r²SCAN gives KInGe₂O₆ [C2/c] a magnetic moment of 0.00 Bohr magnetons per atom.
GGA-PBE predicts that Li₃YSb₂ [P-3m1] (no spin) has an average volume per atom of 21.3 Å³ per atom.
r2SCAN+U gives Cs₄Ni₂Ti₂O₉ [C2] a formation energy of -1.99 eV per atom.
DD-RSH-CAM with spin-orbit coupling predicts that RbAgC₂ [P-6m2] has a calculated VBM–CBM gap of 5.87 eV.
r2SCAN+rVV10 gives TlMgIBr₂ [Pnma] a density of 5.65 g/cc, a ΔE vs. competing phases of 44 meV/atom and a cohesive energy of 2.99 eV per atom.
r²SCAN predicts that KOs₂O₆ [P-31m] has a formation energy of -1.27 eV per atom.
r²SCAN predicts that NaAg₂AlF₆ [R-3] has a density of 5.10 g/cc, a ΔE vs. competing phases of -8 meV/atom and a cohesive energy of 4.22 eV per atom.
r²SCAN gives SrNi₂SiP₃ [P4₂/mmc] a formation energy of -0.61 eV per atom.
r²SCAN gives V₂(PO₄)F [I4₁/amd] a current spin polarization P (maximized over direction) of 0.0 %, a max. AM spin splitting of 0.00 eV, an average altermagnetic spin splitting of 0.000 eV and a stabilization energy of the best altermagnetic state over the best non-altermagnetic state of 0.0 meV per magnetic atom.
r²SCAN predicts that CeTl [Cmcm] has a density of 8.89 g/cc, a ΔE vs. competing phases of 9 meV/atom, a cohesive energy of 3.45 eV per atom and a density of states at the Fermi energy of 0.83 per eV per atom.
Experiment gives RbCaF3 (Pm-3m) a density of 3.429 g/cm³ (cubic perovskite, 298 K, X-ray density). r²SCAN gives RbCaF3 [Pm-3m] a density of 3.44 g/cc, a ΔE vs. competing phases of -16 meV/atom and a cohesive energy of 4.81 eV per atom.
r²SCAN gives Ir2VGa [Fm-3m] a formation energy of -0.46 eV per atom.
r2SCAN+rVV10 predicts that Hg₂TeBr₆ [P1] has a Debye average elastic wave velocity (vm) of 0.95 km s⁻¹, a max. P-wave velocity VP over all directions of 2.63 km s⁻¹, a minimum sound velocity over all directions of 0.48 km s⁻¹, a characteristic acoustic impedance of the polycrystalline material of 10.4 MRayl and a Cahill minimum thermal conductivity κ_min at room temperature of 0.20 W/(m K).
derived from r2SCAN and from the RPA on formation and cohesion (on PBE's orbitals) predicts that MgZrN₂ [R-3m] has a RPA correction to E_form of 0.10 eV per atom.
r2SCAN+U+rVV10 predicts that FeMoBr₂Cl₄ [C2/c] has a largest atomic magnetic moment of 4.01 μ_B, a Js of 0.00 T and an energy of the lowest non-ferromagnetic order relative to the ferromagnetic state of -41 meV per magnetic atom.
GGA-PBEsol predicts that ThCoH3 [Cmcm] has a density of 9.71 g/cc and a density of states at the Fermi energy of 0.35 per eV per atom.
r²SCAN predicts that HfV2S4 [C2/m] has a largest atomic magnetic moment of 2.11 μ_B and a Js of 0.00 T.
r²SCAN predicts that LiGeTaO₅ [C2/c] has a magnetic moment of 0.00 Bohr magnetons per atom.
As measured, Li2ZrO3 (C2/c) has a smallest direct gap of 5.5 eV (powder, UV-vis diffuse reflectance). HSE gives m-lithium zirconium oxide a calculated VBM–CBM gap of 5.52 eV.
When ZnMn2O4 (I41/amd) is measured, the formation enthalpy is -1337 kJ/mol (hetaerolite, 298.15 K). r2SCAN+U predicts that hetaerolite (zinc manganese oxide) has a formation energy of -1.97 eV per atom.
r²SCAN predicts that MgGa₂Te₄ [I-4] has a K0 of 30 GPa.
r²SCAN predicts that Li₃SbO₃ [R-3] has an average volume per atom of 12.9 Å³ per atom.
DD-r2SCANH with spin-orbit coupling gives CsAgHgSe₂ [Cmme] a calculated VBM–CBM gap of 1.61 eV.
r2SCAN+rVV10 gives ordered CaBr₀.₅Cl₁.₅ [C2] a calculated VBM–CBM gap of 5.79 eV.